Simulation summary

We ran HSE06 on NaSnAs (#186) and found that its calculated band gap is 0.64 eV. Measurements on it find a band gap of 0.65 eV (powder, diffuse reflectance).
We ran PBEsol on TiGeO4 (#18) and found that its magnetization M is 0.00 μB/atom.
When TlSnSbS3 (#9) is calculated with r²SCAN, the density ρ is 5.36 g/cm^3, the energy relative to the most stable decomposition products is 21 meV per atom and the cohesion energy is 3.21 eV per atom.
We ran r²SCAN on HgHf(BO3)2 (#148) and found that its magnetization M is 0.00 μB/atom.